First-principles data

gold aluminum molybdenum oxide (AuAlMo₂O₈) (space group P2, monoclinic) | PBE (remark: doubtful) | average high-frequency dielectric constant 13.17
barium cerium ruthenium oxide (Ba₂CeRuO₆) (space group Fm3̄m, cubic) | SevenNet-0 (machine-learned potential) (remark: without LO-TO splitting) | ω_max(Γ) 682 1/cm
1T-HfS₂, +1% biaxial strain in the (0001) plane, other dimensions held | PBE+D3(BJ) | strain energy E_s 1.712 meV atom⁻¹ | mean in-plane normal stress in the tension-positive convention 1.665 GPa
vulcanite CuTe (space group Pmmn) | r2SCAN+D3(BJ) | a-axis length 3.218 Å | unit cell dimension b 3.957 Å | lattice parameter c 7.039 Å | calculated density 7.083 g/cm^3 | average nearest-neighbour interatomic distance 2.582 Å [observed: a = 3.154, b = 4.093, c = 6.962 Å (vulcanite, orthorhombic Pmmn, on the paper's own axes), density = 7.09 g/cm³ (orthorhombic, 298 K)]